Ni3In [No. 221], Ni-site Mn (Mn_Ni), 16.7% Mn doping; r²SCAN+rVV10; density of states within about 0.4 eV of the Fermi level 0.557 states/eV per atom; spin polarisation near the Fermi level -35.28 %; net spin moment of the cell 5.573 μB; largest spin moment on one atom 3.915 μB
Ni2In-type MnCoGe; BEEF-vdW; density of states within about 0.4 eV of the Fermi level 0.827 states/eV per atom; spin polarisation near the Fermi level -20.38 %; largest spin moment on one atom 2.982 μB [experiment: ordered moment 2.4 μB (hexagonal Ni2In-type, for Mn, NMR)]
Co5Pd [No. 164], Pd-site Pt (Pt_Pd), 25% Pt doping; BLYP; density of states within about 0.4 eV of the Fermi level 1.001 states/eV per atom; spin polarisation near the Fermi level -51.13 %; net spin moment of the cell 33.17 μB; largest spin moment on one atom 1.733 μB
Mg2Co2Ge [No. 127]; DFT-PBEsol; density of states within about 0.4 eV of the Fermi level 0.643 states/eV per atom; spin polarisation near the Fermi level 1.07 %; shear modulus (Hill average) 54.55 GPa; Young's modulus (Hill average) 140.9 GPa; elastic constant C11 201.0 GPa; elastic constant C12 131.3 GPa
MgLaZn2In [No. 119]; DFT-PBEsol; density of states within about 0.4 eV of the Fermi level 0.567 states/eV per atom
CaY2SnN [P4/mmm], neutral Sn interstitial, 30-atom cell; HISS; density of states within about 0.4 eV of the Fermi level 0.259 states/eV per atom
Fe5Co7Pt2 [C2/m], neutral Fe-on-Co antisite (next to 6 Co, 7 Fe and 1 Pt), 28-atom cell; hybrid DFT (HSE06); density of states within about 0.4 eV of the Fermi level 0.352 states/eV per atom; spin polarisation near the Fermi level -36.53 %; net spin moment of the cell 60.98 μB; largest spin moment on one atom 3.328 μB
La3Pd4 [No. 148]; DFT-PBEsol; density of states within about 0.4 eV of the Fermi level 0.597 states/eV per atom